First-principles data

Crystal	Symmetry	System	Functional	Remark	Result	observed
SnGeSiS6	Cc	-	DFT (PBE)	-	mean electron mass 0.57 m_e	-
monoclinic Ga3PAs2	Cm, No. 8	-2.4% uniaxial strain parallel to [001]	SevenNet-l3i5 (machine-learned potential)	-	volume 22.4 Å³/atom	-
monoclinic PtNi3GeSi3	Pm, No. 6	-	r2SCAN+rVV10	-	density of states within about 0.2 eV of the Fermi level 0.297 states/eV per atom	-
monoclinic Pt2NiCu3	Cm, No. 8	-2% (001) biaxial strain	SevenNet-0 (machine-learned potential)	-	volume 12.7 Å³/atom	-
LiOsO3	R-3c	-0.75% biaxial strain in the (0001) plane	DFT (PBE)	-	density of states within about 0.2 eV of the Fermi level 0.557 states/eV per atom; energy relative to the unstrained cell 1.167 meV/atom; mean in-plane stress, positive in tension -2.160 GPa	-
cubic Rb3Bi	Fm-3m	+1.5% uniaxial strain along [111]	r2SCAN meta-GGA	-	volume 46.1 Å³/atom	-
hexagonal LiAg2CuSe2	P-6m2, No. 187	-	PET-OMAD-S (machine-learned potential)	-	energy of formation -0.25 eV/atom	-
orthorhombic LaGaO3	Imma, No. 74	+1.5% uniaxial deformation along [001], cell otherwise fixed	PBE+D3	doubtful	hole mass (harmonic mean over directions) 1.525 m_e	-
rhombohedral CsPbCl3	R3m, No. 160	-	PET-OMat-S (machine-learned potential)	-	volume 37.7 Å³/atom	CsPbCl3 (Pm-3m): volume = 35.22 Å³/atom (diffraction)
2H-WSe2	-	+1.2% (0001) biaxial strain	vdW-DF-C09	-	energy relative to the unstrained cell 3.963 meV/atom; mean in-plane stress, positive in tension 2.615 GPa	-
orthorhombic ordered SnS0.5Se0.5	Pmm2, No. 25	-1.5% uniaxial strain parallel to [001]	AM05	-	theoretical band gap 0.00 eV	-
hexagonal Re	P6_3/mmc, No. 194	+1% uniaxial strain parallel to [0001]	EAM (force field)	-	energy relative to the unstrained cell 2.606 meV/atom; uniaxial stress, positive in tension 5.680 GPa	-
trigonal ordered In0.25Ga0.75S	P3m1, No. 156	using the InGa3Se4 cell parameters	HSE06@PBE	-	theoretical band gap 1.35 eV	-
tetragonal Sr2RuTaO6	P4/mmm, No. 123	-	r2SCAN meta-GGA	-	lattice constant a 4.004 Å; lattice constant c 7.981 Å; density 7.179 g/cm³; mean distance to the nearest neighbour 2.119 Å; shortest distance from Sr to its first shell of neighbours 2.671 Å; longest distance from Sr to its first shell of neighbours 2.991 Å	-
ZrSnSe4	-	sheet, uniaxial strain of +1.2% in the sheet plane, transverse to the shortest primitive vector	DFT (PBEsol)	-	transverse strain in the plane -0.236 %	-
rutile SnO2	-	+2.4% biaxial strain in (110), no Poisson relaxation	DFT (PBE)	without LO-TO splitting	top optical phonon 660 cm-1	unstrained SnO2 (rutile, P42/mnm): highest zone-centre phonon = 782 cm⁻¹ (single crystal, B2g, Raman active)